| Compound | Space group | Case | Theory | Result | lab value |
|---|---|---|---|---|---|
| S5 Se5 Sn2 Ti3 | P3m1 | at a pressure of 8 GPa | OFR2 | electronic density of states near the Fermi level (within about 0.4 eV) 0.249 states/eV per atom | - |
| β-disodium disulfide | P6_3/mmc | +1% biaxial strain parallel to (0001) | DFT (PBEsol) | cell volume per atom 21.9 A^3/atom | unstrained NaS (R-3m): volume = 26.23 Å³/atom (diffraction) |